Task: estimate the DFT (PBEsol) result for magnesium silver antimonide (space group F-43m) (biaxial ε∥ = +2.4%, (001) plane).
Answer: density of states within about 0.2 eV of the Fermi level 0.166 states/eV per atom, mean Fermi velocity 6.893 10⁵ m/s, energy relative to the unstrained cell 5.023 meV/atom and mean in-plane stress, positive in tension 1.348 GPa

Task: estimate the PBEsol+SOC result for C11b molybdenum disilicide (ε_[110] = +0.8%, uniaxial).
Answer: density of states within about 0.2 eV of the Fermi level 0.087 states/eV per atom

Task: estimate the DFT-LDA result for Sr2AsH (space group P4/mmm) ((001) plane strained biaxially by -3%, remaining dimensions unchanged) (remark: doubtful).
Answer: density of states within about 0.2 eV of the Fermi level 0.029 states/eV per atom

Q: What does PW91 give for Ta3Si5 (space group P4/mmm) (at 15 GPa)?
A: The density of states within about 0.2 eV of the Fermi level is 0.731 states/eV per atom.

Q: What does DFT (PBE) give for Ir2NiCu (space group I4/mmm) (fixed Co2NiCu cell)?
A: The density of states within about 0.2 eV of the Fermi level is 1.245 states/eV per atom, the mean Fermi velocity is 3.600 10⁵ m/s, the largest spin moment on one atom is 0.000 μB, the Drude plasma energy (mean over directions) is 6.521 eV, the Drude plasma energy (in the basal plane) is 7.227 eV and the Drude plasma energy (along c) is 4.805 eV.

Task: estimate the DFT (PBEsol) result for tetragonal BaNi2As2 (space group I4/mmm).
Answer: density of states within about 0.2 eV of the Fermi level 0.752 states/eV per atom

Q: What does rSCAN give for BiCu2PS2 (space group I4/mmm)?
A: The density of states within about 0.2 eV of the Fermi level is 0.685 states/eV per atom.

Task: estimate the DFT-LDA result for LaNiAl (space group P-62m).
Answer: density of states within about 0.2 eV of the Fermi level 0.764 states/eV per atom

Task: estimate the DFT (PBE) result for WOsP4 (space group Cm).
Answer: density of states within about 0.2 eV of the Fermi level 0.165 states/eV per atom

Task: estimate the DFT (r2SCAN) result for RhIrO4 (space group Cmmm) (at 8 GPa).
Answer: density of states within about 0.2 eV of the Fermi level 0.482 states/eV per atom

Q: What does DFT (PBE) give for Ta2VSi6 (space group C222)?
A: The density of states within about 0.2 eV of the Fermi level is 0.424 states/eV per atom.

Task: estimate the DFT (PBEsol) result for double perovskite Ba2CoWO6.
Answer: density of states within about 0.2 eV of the Fermi level 0.463 states/eV per atom, spin polarisation near the Fermi level -99.93 % and largest spin moment on one atom 2.587 μB
Experimentally, it has an ordered moment of 2 μB (cubic double perovskite, rock-salt ordered, powder, for Co, 2 K, neutron diffraction).

Task: estimate the DFT (PBEsol) result for HfTiSiGe (space group Pm).
Answer: density of states within about 0.2 eV of the Fermi level 0.334 states/eV per atom

Task: estimate the DFT (r2SCAN) result for HfZrSe4 (space group R-3m) (at 6 GPa).
Answer: density of states within about 0.2 eV of the Fermi level 0.260 states/eV per atom

Task: estimate the DFT (PBE) result for NiSnAs2 (space group R3m) (ε_[11-20] = -1%, uniaxial).
Answer: density of states within about 0.2 eV of the Fermi level 0.623 states/eV per atom, mean Fermi velocity 5.157 10⁵ m/s, energy relative to the unstrained cell 0.320 meV/atom and uniaxial stress, positive in tension -0.466 GPa

Q: What does DFT (r2SCAN) give for LaB2 (space group I4/mmm) (on the lattice of LaC2)?
A: The density of states within about 0.2 eV of the Fermi level is 0.411 states/eV per atom and the mean Fermi velocity is 7.114 10⁵ m/s.